Within mBJ, MgHgO2 (Pmmn) is found to have an electron band mass of 0.26 mₑ.
ZnCd4SSe4 (Imm2) (+1.5% shear strain between [100] and [010]) was studied in rev-vdW-DF2+U, where its computed smallest direct gap equals 0.536 eV.
CdMn4Se4Te (Cm) was studied in TASK (remark: not the ground state), where its highest spin magnetic moment among all atomic sites equals 4.559 Bohr magnetons.
Within MACE-MPA-0 (machine-learned potential), In4SnSb (P4mm) is found to have a frequency of the lowest Γ-point optical mode (negative values denote imaginary frequencies) of 20.04 cm-1.
MoRu2W3 (Cmmm, orthorhombic) was studied in DFT-PBEsol, where its computed band-gap energy equals 0.00 eV.
Within DFT (r2SCAN), BiOS (I4/mmm, tetragonal) is found to have a C44 of -0.82 GPa.
Within DFT (r2SCAN), MnO3Si (R-3, rhombohedral) (-0.8% equibiaxial strain in (0001)) is found to have a cell volume per atom of 9.3 Å3/atom. Measurements on unstrained MnO3Si (P-1) find a volume of 11.50 Å³/atom (diffraction).
GaIrRhSc (F-43m, cubic) was studied in DFT (r2SCAN), where its computed band-gap energy equals 0.00 eV.
K2Te (P4/nmm, tetragonal) was studied in DD-r²SCANH, where its computed band-gap energy equals 3.50 eV.
Within DFT (r2SCAN), TiNH (F-43m) (+3% shear strain between [001] and [110]) is found to have a frequency of the lowest Γ-point optical mode (negative values denote imaginary frequencies) of 172.6 cm-1.
Within rev-vdW-DF2, Pb3STe2 (Imm2, orthorhombic) (constrained to the Hg3STe2 lattice) is found to have a N(E) within ~0.2 eV of EF of 0.134 states/eV per atom.
Lu2O6ScSn3 (C2/m, monoclinic) was studied in HISS, where its computed band-gap energy equals 0.00 eV.
O6PPbPt (P312, trigonal) was studied in r²SCAN+rVV10, where its formation energy from the elements equals -1.34 eV per atom.
Within r²SCAN+SOC, Mg2Cd5STe6 (R3m) is found to have a computed smallest direct gap of 0.652 eV.
NiSi4Ti (R-3m, rhombohedral) (+0.75% strain applied along the [11-20] axis) was studied in hybrid DFT (HSE06), where its computed band-gap energy equals 0.00 eV.
Ga2B2P3Sb (R3m) was studied in PET-OMAD-S (machine-learned potential), where its cell volume per atom equals 17.2 Å3/atom.